{"compound": "LaNiSi", "space_group": "I41md", "method": "PET-OMat-S (machine-learned potential)", "volume [Å3/atom]": 20.4}
{"compound": "ferroelectric orthorhombic hafnium oxide", "method": "SevenNet-l3i5 (machine-learned potential)", "volume [Å3/atom]": 11.3, "experimental value": "HfO2 (P21/c): volume 11.53 Å³/atom (diffraction)"}
{"compound": "Si3Ge5", "space_group": "P1", "method": "GFN1-xTB (tight binding)", "volume [Å3/atom]": 21.6}
{"compound": "Cd4Se3S", "space_group": "P-43m", "method": "Stillinger-Weber (force field)", "volume [Å3/atom]": 26.9}
{"compound": "cesium strontium chloride", "space_group": "Cm", "method": "DFT-PBEsol", "volume [Å3/atom]": 35.4}
{"compound": "zinc blende indium phosphide", "space_group": "F-43m", "method": "PET-OMAD-S (machine-learned potential)", "volume [Å3/atom]": 25.4, "experimental value": "volume 25.27 Å³/atom (diffraction)"}
{"compound": "CaMg3F8", "space_group": "Pm-3m", "method": "DFT-PBE", "volume [Å3/atom]": 11.3}
{"compound": "3R-NbS2", "space_group": "R3m", "method": "r²SCAN+D3(BJ)", "volume [Å3/atom]": 19.4}
{"compound": "MgZn3Cl8", "space_group": "P1", "method": "SevenNet-l3i5 (machine-learned potential)", "volume [Å3/atom]": 30.6}
{"compound": "IrNiSi", "space_group": "P-62m", "method": "DFT-r2SCAN", "volume [Å3/atom]": 12.2}
{"compound": "Pt8SiGe3", "space_group": "I4/mmm", "method": "DFT-PBEsol", "volume [Å3/atom]": 16.1}
{"compound": "W2MoSi3Ge3", "space_group": "C2", "method": "DFT-PBEsol", "volume [Å3/atom]": 14.1}
{"compound": "MgZnO2", "space_group": "P3m1", "method": "SevenNet-l3i5 (machine-learned potential)", "volume [Å3/atom]": 12.3}
{"compound": "trigonal tellurium", "space_group": "P3121", "method": "DFT (LDA)", "volume [Å3/atom]": 31.4, "experimental value": "volume 33.94 Å³/atom (diffraction)"}
{"compound": "rhombohedral chromium(III) chloride", "method": "rev-vdW-DF2", "volume [Å3/atom]": 21.8, "experimental value": "CrCl3 (P3212): volume 22.60 Å³/atom (diffraction)"}
{"compound": "fcc actinium", "method": "DFT-r2SCAN", "volume [Å3/atom]": 46.2}
{"compound": "CoCu", "space_group": "P-6m2", "method": "DFT-PBEsol", "volume [Å3/atom]": 10.9}
{"compound": "Ga2Al3As5", "space_group": "Cm", "method": "DFT-PBEsol", "remark": "doubtful: it relaxed to a cell whose proportions differ from the given one's by over 8%", "volume [Å3/atom]": 22.8}
{"compound": "LuBiV2O8", "space_group": "I-4", "method": "PET-OMat-S (machine-learned potential)", "volume [Å3/atom]": 12.4}
{"compound": "Mo3CrN4", "space_group": "P-6m2", "method": "DFT-r2SCAN", "remark": "doubtful", "volume [Å3/atom]": 9.5}
{"compound": "BaSr", "space_group": "Pm-3m", "method": "PET-MAD-S 1.6 (machine-learned potential)", "volume [Å3/atom]": 59.7}
{"compound": "SiGe7", "space_group": "R3", "method": "DFT-r2SCAN", "volume [Å3/atom]": 20.4}
{"compound": "Si7C", "space_group": "P-43m", "method": "GFN1-xTB (tight binding)", "volume [Å3/atom]": 18.9}
{"compound": "Sc2PtCdZn2", "space_group": "Amm2", "method": "PET-OMAD-S (machine-learned potential)", "volume [Å3/atom]": 17.3}
{"compound": "ScTaO4", "space_group": "Pc", "method": "DFT-PBEsol", "volume [Å3/atom]": 10.7}
{"compound": "BaSrAlNbO6", "space_group": "I4/mmm", "method": "DFT-PBEsol", "volume [Å3/atom]": 12.3}
{"compound": "Sn5CGe4", "space_group": "Imm2", "method": "PET-OMat-S (machine-learned potential)", "volume [Å3/atom]": 26.8}
{"compound": "TaNbP2", "space_group": "Pc", "method": "DFT-PBE", "volume [Å3/atom]": 15.9}
{"compound": "CaAu2Si2", "space_group": "Fmmm", "method": "DFT-PBEsol", "volume [Å3/atom]": 18.5, "experimental value": "CaAu2Si2 (I4/mmm): volume 18.70 Å³/atom (diffraction)"}
{"compound": "HfMoZrTi2N5", "space_group": "Cm", "method": "PET-OMAD-S (machine-learned potential)", "volume [Å3/atom]": 10.4}
{"compound": "HfSnS4", "space_group": "Imma", "method": "DFT-r2SCAN", "volume [Å3/atom]": 23.5}
{"compound": "YRe2SiC", "space_group": "Cmcm", "method": "DFT-PBE", "volume [Å3/atom]": 15.6}